Calculated properties

DFT-PBEsol predicts that tetragonal GeP has a computed band gap of 0.00 eV. Measurements on GeP (C2/m) find a band gap of 0.9 eV.